Simulation summary

1. BeTe [P-3m1]: LDA computed band gap 1.7 eV; vs measured: BeTe (F-43m): band gap 2.8 eV (indirect)
2. BaTeI [Immm, #71]: PBEsol volume 42 Å³ per atom
3. BaLaZn4 [P6/mmm, #191]: AM05 formation energy -0.2 eV per atom
4. monoclinic Pt3Si: PBEsol (remark: doubtful) phonon-limited resistivity at 300 K 29 μΩ cm
5. LiSn2I5 [C2, #5], under uniaxial strain of +1% in the [100] direction: r2SCAN volume 40 Å³ per atom
6. WAg2Cu [P4/mmm, #123]: LDA formation energy 0.4 eV per atom
7. CaVO3 [R-3c]: PBEsol+DMFT largest lasting moment of a d shell in the paramagnet 0.401 μB, largest instantaneous moment of a d shell 1.571 μB, mass enhancement of the quasiparticles 1.645
8. Ba2Ga4Se3STe4 [Pm]: r2SCAN mean distance from Se to its 2 nearest neighbours 2.435 Å
9. SiO2 [Pna21]: N12 volume 16 Å³ per atom; vs measured: SiO2 (P3221): volume 12.55 Å³/atom (diffraction)
10. Au3Cu [I4/mmm, #139], +2.4% biaxial (100) strain at constant perpendicular cell length: r2SCAN density of states within about 0.2 eV of the Fermi level 0.278 states/eV per atom, mean Fermi velocity 11.71 10⁵ m/s, energy relative to the unstrained cell 16.77 meV/atom, mean in-plane stress, positive in tension 6.461 GPa
11. Ga3AsBi2 [I-4m2, #119]: PET-OMat-S (machine-learned potential) (remark: metallic, and in good metals electrons carry most of the heat; the lattice part leaves out scattering by electrons, so may be too high) mean lattice thermal conductivity at 300 K 5.123 W/(m K), lattice thermal conductivity across the c axis at 300 K 5.612 W/(m K), lattice thermal conductivity along the c axis at 300 K 4.147 W/(m K), mean lattice thermal conductivity at 300 K with a single isotope of each element 5.147 W/(m K)
12. WV3N4 [P3m1, #156]: PET-OMat-S (machine-learned potential) lowest optical phonon at the zone centre (negative if imaginary) -52.10 cm⁻¹
13. NiAu2Zn [P4/mmm, #123]: HSE06 computed band gap 0.0 eV
14. BaLaAuS3 [Cmcm, #63]: HSE06 formation energy -1.8 eV per atom
15. AgNa2BiBr6 [R3, #146]: r2SCAN+D3(BJ)-ATM volume 30 Å³ per atom
16. BaSbO3 [R-3]: LAK (remark: doubtful: it includes the strain energy of another functional's geometry) formation energy -2.3 eV per atom
17. InGa6N7 [R3m, #160]: r2SCAN (remark: without LO-TO splitting) highest zone-center phonon 743 cm⁻¹
18. CaPd2Ag4 [I4/mmm]: PBEsol (remark: without LO-TO splitting) highest zone-center phonon 229 cm⁻¹
19. Fe4Pt5 [I4/mmm, #139]: EAM (force field) (remark: doubtful: the cell is unstable against strain in DFT) shear modulus (Hill average) 61.59 GPa, Young's modulus (Hill average) 169.0 GPa, elastic constant C11 317.2 GPa, elastic constant C12 129.2 GPa, elastic constant C13 198.1 GPa, elastic constant C33 304.6 GPa
20. WTi2C2Si [P63/mmc, #194]: WC formation energy -0.6 eV per atom
21. VMo [Cmmm, #65]: r2SCAN+D3(BJ)-ATM density of states within about 0.2 eV of the Fermi level 0.856 states/eV per atom, mean Fermi velocity 5.252 10⁵ m/s, Drude plasma energy (mean over directions) 7.435 eV, resistivity times mean free path, ρλ (mean over directions) 5.957 10⁻¹⁶ Ω m²
22. SbCoF6 [R-3, #148]: r2SCAN volume 14 Å³ per atom
23. ordered ZrTe0.75S0.25 [Pm, #6]: PBEsol bulk modulus 99 GPa
24. TlSe-type InGaTe2 [I4/mcm], +2% biaxial strain in the (110) plane: LDA volume 29 Å³ per atom